Simulation summary

Within HSE06, KGd₂Cl₄ in C2/m is found to have a theoretical least direct gap of 1.31 eV.
Within r2SCAN+rVV10, Cu4Al9Sb3O22F2 in P-1 (no spin) is found to have a theoretical least direct gap of 1.99 eV.
In experiments on BeGeN2 (Pmc21), the band gap is 4.9 eV (powder, diffuse reflectance). BeGeN2 in Pmc21 was studied in r2SCAN, where its theoretical least direct gap equals 3.91 eV.
In experiments on AgF2 (alpha-AgF2, Pbca), the band gap is 2.2 eV (ceramic, spectroscopic ellipsometry). Within HSE06, AgF₂ in Pna2₁ is found to have a theoretical least direct gap of 2.54 eV.
Ag₂GaAlTe₄ in I4̄ was studied in HSE06, where its theoretical least direct gap equals 1.64 eV.
Fe4SnSe3S2 in P1 was studied in r2SCAN+rVV10, where its theoretical least direct gap equals 0.45 eV.
ScTiNbO₆ in Pmmn (non-spin-polarized) was studied in r2SCAN, where its theoretical least direct gap equals 2.79 eV.
Ag3B7O13Cl in F-43c was studied in HSE06, where its theoretical least direct gap equals 1.90 eV and its density equals 4.58 g/cm³.
SiTeO₅ in P2₁ was studied in r2SCAN+rVV10, where its theoretical least direct gap equals 2.71 eV.
Within HSE06, MgPt3O6 in Cmmm is found to have a theoretical least direct gap of 1.38 eV.
MnFeO₂(OH) in Cmc2₁ was studied in r2SCAN+U+rVV10, where its theoretical least direct gap equals 1.35 eV.
MnGaAlTe₄ in Pmn2₁ was studied in HSE06, where its theoretical least direct gap equals 1.28 eV.
Zn₃TiO₅ in Pmma was studied in r2SCAN, where its theoretical least direct gap equals 2.32 eV.
Within HSE06, spinel MgAl₂Se₄ is found to have a theoretical least direct gap of 2.65 eV.
Within HSE06, PdS₂O₇ in I4/m is found to have a theoretical least direct gap of 2.22 eV and a theoretical band gap with spin-orbit coupling of 2.24 eV.
RbK2LiGe2Si2 in Pnma was studied in HSE06, where its theoretical least direct gap equals 1.88 eV and its theoretical band gap with spin-orbit coupling equals 1.86 eV.
Within r2SCAN, Sr₂YAlO₅ in P2₁/c is found to have a theoretical least direct gap of 4.17 eV.
SrCoMnN2 in C2/m was studied in r2SCAN, where its theoretical least direct gap equals 0.63 eV.
MnFeF₅ in P2₁/c was studied in r2SCAN+U, where its theoretical least direct gap equals 2.14 eV.
Experiment gives NbO2 (I41/a) a density of 5.9 g/cm³ (X-ray). Within r2SCANh, NbO2 in P42/n is found to have a theoretical least direct gap of 1.66 eV, a density of 4.82 g/cm³ and an energy above competing phases of 125 meV/atom.
As2S5 in Fdd2 was studied in HSE06, where its theoretical least direct gap equals 3.10 eV.
CuNiF₇ in C2/c was studied in HSE06, where its theoretical least direct gap equals 1.81 eV.
Within r2SCAN+U, CoGaVO4 in Imma is found to have a theoretical least direct gap of 1.18 eV.
Within r2SCAN, Sr₃YScAs₄ in P2₁/m is found to have a theoretical least direct gap of 0.61 eV.
Within r2SCAN, Ba2O(O2) in P4/nmm is found to have a theoretical least direct gap of 2.20 eV.
RaBa₄CaIn₄NOF₂₅ in Pm was studied in HSE06, where its theoretical least direct gap equals 2.89 eV.
LiAt in Fm3̄m was studied in r2SCAN+rVV10, where its theoretical least direct gap equals 3.56 eV.
Within r2SCAN, CuVO₃ in R3c is found to have a theoretical least direct gap of 0.70 eV.
LiCaFeN₂ in P3m1 was studied in HSE06, where its theoretical least direct gap equals 2.13 eV.
Within r2SCAN+rVV10, Bi₂WO₇ in C2 is found to have a theoretical least direct gap of 1.46 eV.
Within HSE06, Fe₃AlO₆ in R3 is found to have a theoretical least direct gap of 3.47 eV.
Nd₂Cu₂O₅ in Pbam was studied in r2SCAN+U (remark: 4f levels left out), where its theoretical least direct gap equals 1.81 eV.